At the PET-OMat-S+D3(BJ) (machine-learned potential) level, C14H14N4O6 (space group P-1) shows a V/N of 8.8 Å^3/atom. Experimentally, it has a volume of 9.12 Å³/atom (100 K, diffraction).
At the SOGGA level, Heusler FeCo2Ge (space group Fm-3m) (under biaxial strain of -1% in the (110) plane) shows an average vF of 2.063 10⁵ m/s, a near-EF spin polarization of -68.99 %, a maximum site-projected spin moment of 2.734 Bohr magnetons, a strain energy per atom of 2.988 meV per atom and an average in-plane stress (tensile positive) of -3.993 GPa.
At the r2SCAN level, NaZn2AlSe4 (space group Aem2) (remark: doubtful: it includes the strain energy of another functional's geometry) shows an energy relative to the ordered I-42m structure of 19.49 meV per atom.
According to PBE0@PBE, Al2PAs (space group P-4m2) (on the lattice of Ga2PAs) has a calculated Eg (direct) of 2.763 eV.